First-principles data

Compound & Symmetry & System & measured & Theory & Remark & Result \\
\hline
hexagonal tantalum diboride & - & - & - & PBEsol & - & logarithmic mean energy of the phonons that couple 24.1 meV; London penetration depth without defects 29 nm; coherence length without defects 60 nm; spread of the superconducting gap over the Fermi surface 44 %; product of λ and the phonons' mean square energy 1581 meV² \\
orthorhombic CaMg4SnBi2 & Amm2, no. 38 & - & - & strained cells' stresses (r²SCAN) & - & longitudinal modulus, as AMSET was given it 63 GPa \\
triclinic Na8SrCaFe6(PO4)8 & P-1, no. 2 & - & - & r²SCAN+U & - & lowest optical vibration 48 cm⁻¹ \\
orthorhombic CdAlSbSe & Pmn21, no. 31 & - & - & r²SCAN+rVV10 & - & bulk modulus 53 GPa \\
rock-salt indium mononitride & - & - & InN (phase not stated): band gap 0.7 eV (298 K, low doping, approximate) & HSE06 & - & computed band gap 1.06 eV \\
trigonal Lu5Zr2TiN8 & P-3m1, no. 164 & - & - & r2SCAN & - & computed band gap 0.00 eV \\
wurtzite zinc(II) sulfide & - & - & band gap 3.91 eV (2H, 2 K, gap at Gamma) & HSE06 & - & computed least direct gap 3.44 eV \\
tetragonal HgAl2SiSb4 & I-42m, no. 121 & (103) face & - & r2SCAN & - & surface energy 0.59 J/m² \\
orthorhombic Mo2RuAl4B2 & Pmmn, no. 59 & spin-orbit: if heavy & - & phonons alone in r²SCAN, at 300 K & - & phonon-limited resistivity at 300 K in r2SCAN, with any correction for spin-orbit coupling 34.51 μΩ cm; mean free path of electrons at 300 K in r2SCAN, with any correction for spin-orbit coupling 12.8 nm \\
Tl2HgCdO4 & P4/mmm & - & - & r2SCAN & - & contrast of the reflectance between polarisations at 633 nm 29 points; redness a* less yellowness b* 21 \\
tetragonal Tb2Sc2Ge2H3 & I4/mmm, no. 139 & - & - & r2SCAN & - & formation energy -0.84 eV per atom \\
orthorhombic CdIn3SnP5 & C2221, no. 20 & - & - & HSE06 & - & computed band gap 1.29 eV \\
rhombohedral InNbO3 & R-3, no. 148 & - & - & HSE06+D3 & - & highest vibration at Γ, without the longitudinal shift, in HSE06 784 cm⁻¹; scattering efficiency of the strongest Raman line above 50 cm⁻¹ in HSE06 8560.0 10⁻⁹ per cm and steradian; share of the strongest Raman line in the spectrum's area, in HSE06 45 %; scattering efficiency of all the Raman lines above 50 cm⁻¹, longitudinal ones aside, in HSE06 18840.7 10⁻⁹ per cm and steradian; frequency of the strongest Raman line in HSE06 66 cm⁻¹ \\
rhombohedral YZrN2 & R-3m, no. 166 & - & - & LDA & - & bulk modulus 233 GPa \\
YMg2Zr5CN7 & I4mm & - & - & r2SCAN & - & shear modulus 168 GPa; Young's modulus 403 GPa \\
orthorhombic nickel gallium oxide & Imma, no. 74 & temperature: 300 & NiGa2O4 (alloy, Fd-3m): thermal conductivity 9 W/(m K) (film, 50 nm, 295 K, time-domain thermoreflectance) & r²SCAN+U & without scattering by spins & lattice thermal conductivity in its best direction at 300 K by the Boltzmann equation in r2SCAN+U 36.68 W/(m K); mean lattice thermal conductivity with one isotope of each element at 300 K by the Boltzmann equation in r2SCAN+U 37.09 W/(m K); lattice thermal conductivity along a at 300 K by the Boltzmann equation in r2SCAN+U 36.64 W/(m K); lattice thermal conductivity along b at 300 K by the Boltzmann equation in r2SCAN+U 36.68 W/(m K); lattice thermal conductivity along c at 300 K by the Boltzmann equation in r2SCAN+U 36.16 W/(m K) \\